Computed values

With vdW-DF-cx, we obtain for AgBr (P4/nmm) a cell volume per atom of 25.4 Å³ per atom. Experimentally, AgBr (Fm-3m) has a volume of 24.07 Å³/atom (diffraction).

With r2SCAN, we obtain for YThB2N2 (Pmma) a cell volume per atom of 12.7 Å³ per atom.

Calculations on CaSnS2 (P4/nmm) with vdW-DF3-opt2 yield a cell volume per atom of 23.7 Å³ per atom.

Calculations on NaPb2SbTe4 (Cm) with r2SCAN+rVV10 yield a cell volume per atom of 32.8 Å³ per atom.

With r2SCAN, we obtain for LaRh (Cmcm) a cell volume per atom of 23.6 Å³ per atom.

With r2SCAN+rVV10, we obtain for UO2(SO3) (P21/m) a cell volume per atom of 14.7 Å³ per atom.

Calculations on LuYS2 (P4/mmm) with r2SCAN yield a cell volume per atom of 20.2 Å³ per atom.

Calculations on YSbBr6 (P-31m) with HSE06+D3 yield a cell volume per atom of 33.8 Å³ per atom.

With r2SCAN, we obtain for Heusler Pd2HfSn (Fm-3m) a cell volume per atom of 17.6 Å³ per atom.

Calculations on ZrSn2SeS5 (P3m1) with r2SCAN+rVV10 yield a cell volume per atom of 23.4 Å³ per atom.

With r2SCAN+rVV10, we obtain for LaCu3PO (P4/nmm) a cell volume per atom of 15.1 Å³ per atom.

Calculations on Ca(SCN)2 (C2/m) with r2SCAN+rVV10 yield a cell volume per atom of 17.7 Å³ per atom. Experiment gives Ca(SCN)2 (C2/c) a volume of 17.37 Å³/atom (diffraction).

With PBE, we obtain for SrCuO2 (Cmcm) a cell volume per atom of 14.7 Å³ per atom.

With r2SCAN, we obtain for AlPaTiO6 (P312) a cell volume per atom of 11.3 Å³ per atom.

Calculations on cubic NaTaO3 (Pm-3m) with r2SCAN+rVV10 yield a cell volume per atom of 12.2 Å³ per atom. In experiments on it, the volume is 12.15 Å³/atom (diffraction).

With r2SCAN+rVV10, we obtain for Ba2AuBi (Fm-3m) a cell volume per atom of 35.5 Å³ per atom.

Calculations on Ba3Ag2 (P-6m2) with r2SCAN yield a cell volume per atom of 48.2 Å³ per atom.

Calculations on Y4Ag3Si (P4/mmm) with r2SCAN yield a cell volume per atom of 23.3 Å³ per atom.

Calculations on Ca2GaSiC6 (P3m1) with r2SCAN yield a cell volume per atom of 14.0 Å³ per atom.

With r2SCAN, we obtain for BaInGa (C2/m) a cell volume per atom of 29.2 Å³ per atom.

With HSE06, we obtain for MgGa4N4 (R-3m) a cell volume per atom of 11.6 Å³ per atom.

Calculations on ScAgGe (P63mc) with BEEF-vdW yield a cell volume per atom of 19.4 Å³ per atom.

With r2SCAN+rVV10, we obtain for RhI3 (C2/m) a cell volume per atom of 32.5 Å³ per atom.

Calculations on TeCl4 (P41212) with r2SCAN+rVV10 yield a cell volume per atom of 31.5 Å³ per atom. Experimentally, TeCl4 (C2/c) has a volume of 30.23 Å³/atom (diffraction).

With PBE, we obtain for Sr2AgAuGe2 (P-6m2) a cell volume per atom of 26.3 Å³ per atom.

With r2SCAN, we obtain for CsZrO2F (P4/mmm) a cell volume per atom of 15.8 Å³ per atom.

With r2SCAN, we obtain for NaIn(CO3)2 (P21/c) a cell volume per atom of 11.4 Å³ per atom.

With r2SCAN, we obtain for Ra2LaTaO6 (I4/m) a cell volume per atom of 16.8 Å³ per atom.

Calculations on Ho3O4Cl (R-3m) with r2SCAN+D4 yield a cell volume per atom of 15.2 Å³ per atom.

With LDA, we obtain for Ac2PI (R-3m) a cell volume per atom of 32.3 Å³ per atom.

With PBEsol, we obtain for KOCN (Amm2) a cell volume per atom of 19.4 Å³ per atom.

With r2SCAN, we obtain for LaSbS3 (Pnma) a cell volume per atom of 25.1 Å³ per atom.